compound & space group & system & method & remark & result & expt. \\
\hline
BaCd2CTe & P3m1 & - & PET-MAD-S 1.6 (machine-learned potential) & - & G$_{H}$ 26.15 GPa; Young's modulus (Voigt–Reuss–Hill average) 66.90 GPa; elastic stiffness constant C$_{11}$ 77.64 GPa; elastic stiffness constant C$_{12}$ 32.44 GPa; elastic stiffness constant C$_{13}$ 35.82 GPa; elastic stiffness constant C$_{33}$ 93.56 GPa & - \\
Zr$_{2}$HfS$_{2}$Se$_{2}$Te$_{2}$ & C2, no. 5 & point defect Ti$_{\mathrm{Zr}}$ (site 1 of 2), substituted fraction x = 1/6 & r²SCAN+D3(BJ) & - & density of states within about 0.4 eV of the Fermi energy 0.116 states/eV per atom & - \\
Nb4TaC2N3 & Pm & - & DFT-LDA & doubtful: it includes the strain energy of another functional's geometry & ΔH$_{mix}$ relative to Nb$_{4}$TaN$_{5}$ (Amm2) and Nb$_{4}$TaC$_{5}$ (Amm2) -37.20 meV atom⁻¹ & - \\
phenacite-type trigermanium tetranitride & - & - & r²SCAN & - & bulk elastic modulus 199 GPa & bulk modulus 218 GPa (β) \\
Ir$_{3}$Ti$_{3}$GeSi$_{2}$ & P3, no. 143 & - & r²SCAN & - & density of states within about 0.4 eV of the Fermi energy 0.600 states/eV per atom & - \\
ordered Hf$_{0.75}$Zr$_{0.25}$Se$_{1.5}$S$_{0.5}$ & - & 2D sheet & PBE0@PBE & - & E$_{vac}$ − E$_{CBM}$ 4.40 eV & - \\
NbHf$_{2}$TiO$_{8}$ & Pmmm, no. 47 & point defect Ti$_{\mathrm{Hf}}^{0}$ (site 1 of 2), supercell size: 36 atoms & optB88-vdW & - & density of states within about 0.4 eV of the Fermi energy 0.242 states/eV per atom & - \\
Co$_{3}$Ir$_{2}$ & Immm, no. 71 & (001) surface, 6.5 Å thick film & BLYP & - & density of states within about 0.2 eV of the Fermi energy 1.648 states/eV per atom; electron spin polarization in an energy window around E$_{F}$ -18.35 %; largest local magnetic moment (spin contribution) 1.702 μ_B & - \\
B1 manganous oxide & - & (110) surface, 6.3 Å thick film & GGA-PBE & not the ground state & total magnetic moment per atom 2.43 Bohr magnetons per atom & - \\
trigonal elemental selenium & P3$_{2}$21, no. 154 & point defect S$_{\mathrm{Se}}$, substituted fraction x = 1/27 & PBE+D3(BJ) & - & calculated maximum bandgap in the neighbourhood of the Fermi energy 0.445 eV; calculated gap between the highest occupied and lowest unoccupied levels 0.445 eV & undoped Se (P3121): band gap 1.8 eV (298 K) \\
ordered NaTa$_{0.5}$Nb$_{0.5}$O$_{3}$ & R3, no. 146 & - & r²SCAN & - & calculated E$_{g}$ 3.26 eV & - \\
Sn$_{4}$C$_{3}$Ge & R3m, no. 160 & point defect C$_{\mathrm{i}}^{0}$, supercell size: 32 atoms & rev-vdW-DF2 & - & density of states within about 0.4 eV of the Fermi energy 0.167 states/eV per atom & - \\
ordered In$_{0.4}$Ga$_{0.6}$P$_{0.2}$As$_{0.8}$ & I$\bar{4}$m2, no. 119 & (100) surface, 8.2 Å thick film & GGA-PBEsol & - & calculated E$_{g}$ 0.93 eV & - \\
antimony(III) selenide & Pnma, no. 62 & 2D sheet, number of layers: 4 & r²SCAN+D3(BJ)-ATM & - & E$_{vac}$ − E$_{CBM}$ 4.17 eV & Sb2Se3 (Pnma): electron affinity 4.15 eV \\
PtSeTe & P3m1 & neutral Te vacancy, 27-atom cell & GGA-PBE & - & mean outward relaxation of the nearest neighbours around the defect 0.014 Å; maximum host-atom displacement 0.097 Å & - \\
MnNa$_{2}$Cl$_{4}$ & Pbam, no. 55 & (010) surface, 6.0 Å thick film & revPBE & - & largest local magnetic moment (spin contribution) 4.661 μ_B & - \\
titanium(III) nitride & - & - & GGA-PBEsol & - & density of states within about 0.2 eV of the Fermi energy 0.420 states/eV per atom; avg. Fermi velocity v$_{F}$ 7.107 10⁵ m/s & - \\
zinc-blende gallium mononitride & F$\bar{4}$3m, no. 216 & (110) surface, 9.5 Å thick film & GGA-PBEsol & - & E$_{vac}$ − E$_{CBM}$ 4.24 eV & GaN (P63mc): electron affinity 4 eV \\
NiCoPt$_{2}$Ir$_{4}$Si$_{8}$ & Cm, no. 8 & - & GGA-PBEsol & - & density of states within about 0.4 eV of the Fermi energy 0.222 states/eV per atom; ΔH$_{mix}$ relative to Ir$_{2}$PtNiSi$_{4}$ (Pm) and Ir$_{2}$PtCoSi$_{4}$ (Pm) -8.279 meV atom⁻¹ & - \\
TiSn3S4Se4 & P3m1 & Al substituting for Sn (next to 6 Se), 1 in 9 & PBE+D3(BJ) & - & substitutional energy -0.67 eV & - \\
GeSi$_{5}$ & Imm2, no. 44 & point defect v$_{\mathrm{Si}}^{0}$ (next to 4 Si), 30-atom cell, Si-rich growth conditions & GGA-PBEsol & - & ΔE$_{f}$ 3.50 eV & - \\
HfSSe & - & point defect v$_{\mathrm{Se}}^{0}$ in a sheet, 36-atom simulation cell, with respect to the elemental phases & DFT-LDA & doubtful: it includes the strain energy of another functional's geometry & ΔE$_{f}$ 2.89 eV & - \\
GeSnO4 & Cmmm & (010) surface, 10.0 Å film & HSE06@PBE & - & calculated E$_{g}$ 2.26 eV & - \\
ordered In$_{0.75}$Ga$_{0.25}$AlO$_{3}$ & R3, no. 146 & - & MACE-MPA-0 (machine-learned potential) & - & bulk elastic modulus 179 GPa & - \\
ordered W$_{0.25}$Mo$_{0.75}$O$_{3}$ & Amm2, no. 38 & 2D sheet, number of layers: 2 & HSE & doubtful & E$_{vac}$ − E$_{CBM}$ 7.91 eV & - \\
NiAuSn2 & P-3m1 & (11-20) surface, 8.3 Å film & GGA-PBEsol & doubtful: it includes the strain energy of another functional's geometry & γ$_{surf}$ 1.10 J/m² & - \\
germanium & - & (001) surface, hydrogen-terminated film, 5.7 Å thick & PBE+D3(BJ) & - & calculated E$_{g}$ 1.84 eV & - \\
MnHf$_{2}$As$_{2}$ & Cm, no. 8 & - & GGA-PBE & - & total magnetic moment per atom 0.44 Bohr magnetons per atom & - \\
ThSi2-type BaGe2 & I41/amd & (110) surface, 5.0 Å film & PW91 & doubtful & work function 2.79 eV & - \\
Hf$_{2}$CN & R$\bar{3}$m, no. 166 & - & DFT-LDA & - & cell parameter a 3.189 Å; unit-cell parameter c 15.61 Å; ρ 13.88 g/cm^3; mean nearest-neighbour distance 2.250 Å; shortest interatomic distance d$_{min}$ 2.247 Å & - \\
ordered Mg$_{0.5}$Zn$_{0.5}$O & Pmn2$_{1}$, no. 31 & point defect v$_{\mathrm{Mg}}^{0}$, biaxially strained by +0.8% in the (001) plane ({0001} in hexagonal notation), cell of 32 atoms & PBEsol+D3(BJ) & - & calculated maximum bandgap in the neighbourhood of the Fermi energy 1.959 eV; calculated gap between the highest occupied and lowest unoccupied levels 0.000 eV & Mg0.5Zn0.5O (alloy, P63mc): band gap 4.5 eV (film) \\
Co$_{8}$FeSe$_{6}$S$_{2}$ & I4/mmm, no. 139 & - & GGA-PBE & doubtful: it includes the strain energy of another functional's geometry & ΔH$_{mix}$ relative to FeCo$_{8}$S$_{8}$ (Fm$\bar{3}$m) and FeCo$_{8}$Se$_{8}$ (Fm$\bar{3}$m) 10.74 meV atom⁻¹ & - \\